Calculated properties

| formula | space group | system | experimental value | method | remark | result |
|---|---|---|---|---|---|---|
| InBAsSb | R3m | - | - | GGA-PBE | - | formation energy 0.14 eV per atom |
| YBi2O4Cl | P4/mmm, No. 123 | +0.75% uniaxial strain parallel to [001] | - | GGA-PBE | doubtful | hole mass (harmonic mean over directions) 1.040 m_e |
| In2GaAl2N5 | R3m, No. 160 | - | - | GGA-PBE | - | hole mass (harmonic mean over directions) 0.376 m_e |
| Er4Mn7Si6 | Im-3m | - | - | GGA-PBE | - | lattice constant a 8.205 Å |
| Hg2MgZnS4 | P3m1, No. 156 | ordered, space group P3m1, 20% unlike pairs | - | PBE0@PBE | - | calculated band gap 2.09 eV |
| CdHgZnTe3 | Cm, No. 8 | ordered, space group Cm, 57% unlike pairs | - | HSE03 | doubtful: it includes the strain energy of another functional's geometry | energy relative to the Cm order with 71% unlike pairs 0.012 meV/atom |
| Hf2Rh3Zn3 | P4mm, No. 99 | - | - | GGA-PBE | - | volume 16.0 Å³ per atom |
| ordered Zr0.5Ti0.5Si | Pmc21, No. 26 | -1.2% (001) biaxial strain | - | GGA-PBEsol | - | density of states within about 0.2 eV of the Fermi level 0.295 states/eV per atom; energy relative to the unstrained cell 4.265 meV/atom; mean in-plane stress, positive in tension -3.486 GPa |
| SnAsSe | - | isolated sheet | - | r2SCAN+rVV10 | - | calculated band gap 2.04 eV |
| NiAs-type RhTe | - | - | - | GGA-PBE | without LO-TO splitting | highest zone-center phonon frequency 179 cm⁻¹ |
| Ba4Ti2PtO10 | Cmce, No. 64 | - | - | GGA-PBE | doubtful | hole mass (harmonic mean over directions) 2.288 m_e |
| Sc2InN3 | I4/mmm | -2.25% uniaxial strain along [001] | - | GW (G0W0 from PBE) | - | calculated smallest direct gap 1.478 eV |
| Ba3HfZr2O9 | Cmmm, No. 65 | +1% (001) biaxial strain, out-of-plane dimension fixed | - | GGA-PBE | - | mean distance to the nearest neighbour 2.295 Å; shortest distance from O to its first shell of neighbours 2.112 Å; longest distance from O to its first shell of neighbours 2.144 Å |
| PdSnSb2 | R3m, No. 160 | - | - | WC | doubtful: it includes the strain energy of another functional's geometry | formation energy -0.01 eV per atom |
| HfSi5C5Sn | P3m1, No. 156 | under 15 GPa | - | GGA-PBE | doubtful | density of states within about 0.4 eV of the Fermi level 0.191 states/eV per atom |
| HfN | P63/mmc, No. 194 | - | HfN (Fm-3m): volume 11.53 Å³/atom (diffraction) | GGA-PBE | - | volume 11.6 Å³ per atom |